Calculated properties

| crystal | symmetry | case | theory | remark | result | lab value |
|---|---|---|---|---|---|---|
| rhombohedral chromium(III) selenide | - | - | PBEsol+SOC | - | near-Fermi-level density of states (DOS, window half-width ≈ 0.4 eV) 0.320 states/eV per atom; max. atomic spin moment m_s 2.964 Bohr magnetons | ordered moment = 2.6 μB (for Cr, 6.5 K, quoted from the magnetic structure study of Adachi et al.) |
| GaAlN2 | P4/mmm | neutral Ga vacancy, under +0.8% of biaxial strain in the (001) plane, 32-atom cell | GGA-PBEsol | - | mean radial shift ⟨Δr⟩ of the defect's first neighbours (negative if inward) 0.089 angstrom; maximum atomic displacement in the host lattice 0.101 angstrom | - |
| orthorhombic germanium selenide | - | freestanding sheet, N = 2 layers | rev-vdW-DF2 | - | ionization potential 4.7 eV | GeSe (orthorhombic layered, Pnma): ionisation energy = 5.48 eV (XPS) |
| Al2InN3 | Cmc21 | neutral In vacancy, 48-atom cell | RPBE | - | total magnetic moment per cell 3 Bohr magnetons; max. atomic spin moment m_s 0.660 Bohr magnetons | - |
| HfNb2 | P-3m1 | (11-20) surface, 4.7 Å film | r2SCAN+rVV10 | doubtful: it includes the strain energy of another functional's geometry | surface formation energy 2.2 J/m^2 | - |
| tetragonal ordered Mg0.8Cd0.2Ag(110) slab | P4/mmm | thickness t = 9.5 Å | r2SCAN+rVV10 | - | work function φ 4.3 eV | - |
| tetragonal LiO4I | I41/a | - | PBEsol+D3 | doubtful: it relaxed to a cell whose proportions differ from the given one's by over 8% | lowest zone-center optical phonon frequency (negative if imaginary) 53.41 cm⁻¹ | - |
| monoclinic aluminum chloride | C2/m | freestanding sheet, N = 3 layers | DFT-LDA | - | calculated VBM–CBM gap 4.9 eV | - |
| hexagonal NiMoP2(10-10) slab | P63/mmc | thickness t = 8.7 Å | GGA-PBE | - | mean nearest-neighbour distance 2.317 angstrom; extent of the slab's atomic coordinates along the surface normal 7.821 angstrom; min. internuclear distance 2.226 angstrom | - |
| Th2S3-type titanium(III) oxide(001) slab | - | thickness t = 16.4 Å | AM05 | doubtful: the gap is so narrow that the bands may be crossed or inverted | calculated smallest direct gap 0.048 eV | - |
| BeCd2SSe2 | Imm2 | (010) surface, 6.1 Å film | GGA-PBEsol | - | E_vac − E_CBM 3.9 eV | - |
| monoclinic ordered Ga0.25Al0.75N | Pm | neutral V_Ga center, calculated in a cell of 32 atoms | HSE06@PBE | - | calculated max. energy gap near E_F 2.630 eV; calculated E_gap (HOMO-LUMO) 0.826 eV; total magnetic moment per cell 3 Bohr magnetons; max. atomic spin moment m_s 0.226 Bohr magnetons | Ga0.25Al0.75N (alloy, wurtzite, P63mc): band gap = 5.25 eV (film, 300 K, deep-UV photoluminescence) |
| orthorhombic aluminum antimonide | Cmc21 | neutral Sb_i center, biaxially strained by +1.2% in the (11-20) plane, supercell of 32 atoms, aluminum-rich | GGA-PBEsol | doubtful: it includes the strain energy of another functional's geometry | ΔE_f 2.5 eV | - |
| Ga3AlO6 | R3 | neutral Ga vacancy (site 3 of 3), 40-atom cell | PBE+D3(BJ) | - | total magnetic moment per cell 3 Bohr magnetons; max. atomic spin moment m_s 0.346 Bohr magnetons | - |
| NbZn3 | - | thin film exposing the (111) face, ~9 Å thick | r2SCAN meta-GGA | - | calculated VBM–CBM gap 0.0 eV | - |
| monoclinic Ga3Al3N5As | Cm | Zn_Ga center (site 3 of 3), x_Zn = 16.7% | GGA-PBEsol | doubtful | near-Fermi-level density of states (DOS, window half-width ≈ 0.4 eV) 0.024 states/eV per atom | - |
| delta′-Ti2N | I41/amd | P substituting for N, 1 in 10 | GGA-PBE | - | a-axis length 4.211 angstrom; unit cell dimension c 8.947 angstrom; mean dopant–neighbour distance over the 6 closest atoms 2.272 angstrom; relative change in volume per atom 3.998 % | - |
| trigonal CaCd2P2(11-20) slab | P-3m1 | thickness t = 4.3 Å | r2SCAN meta-GGA | - | mean nearest-neighbour distance 2.626 angstrom; extent of the slab's atomic coordinates along the surface normal 2.304 angstrom; min. internuclear distance 2.567 angstrom | - |
| HfWN | P31m | - | WC | - | near-Fermi-level density of states (DOS, window half-width ≈ 0.4 eV) 0.309 states/eV per atom | - |
| orthorhombic In2NP(110) slab | Pmc21 | thickness t = 13.3 Å | GGA-PBEsol | - | surface formation energy 0.7 J/m^2 | - |
| tetragonal Hf2TiCN2(001) slab | I4/mmm | thickness t = 13.7 Å | GGA-PBE | - | mean nearest-neighbour distance 2.193 angstrom; extent of the slab's atomic coordinates along the surface normal 11.44 angstrom; min. internuclear distance 2.123 angstrom | - |
| B33 ZrNi(110) slab | - | thickness t = 9.3 Å | GGA-PBE | - | work function φ 3.0 eV | - |
| rhombohedral ScInAl2O6 | R3 | - | SevenNet-l3i5+D3(BJ) (machine-learned potential) | - | E_form -2.8 eV per atom | - |
| monoclinic ordered Cd0.5Zn0.5Se(010) slab | Cm | thickness t = 10.3 Å | GGA-PBEsol | - | calculated smallest direct gap 1.575 eV | bulk Cd0.5Zn0.5Se (alloy, F-43m): band gap = 2.1 eV (experimental value quoted from Adachi's 2009 compilation) |